Simulation summary

Cd<sub>3</sub>MgTe<sub>4</sub> in P3m1, No. 156, uniaxially strained by -1% along [1-100] | DFT-PBEsol | lowest optical phonon at the zone centre (negative if imaginary) 22.95 cm⁻¹
Ga3BiSeTe5 in Cm | rVV10 | energy of formation -0.21 eV per atom
A15 V3Ge in Pm-3n | TM | volume 13.2 Å³ per atom [expt.: volume = 13.55 Å³/atom (diffraction)]
LuLa<sub>2</sub>O<sub>3</sub> in P-3m1, No. 164 | MACE-MPA-0 (machine-learned potential) | elastic constant C44 62.53 GPa | Poisson's ratio (Hill average) 0.298 | longitudinal speed of sound in a polycrystal 4.834 km/s | transverse speed of sound in a polycrystal 2.591 km/s | elastic Debye temperature 344.6 K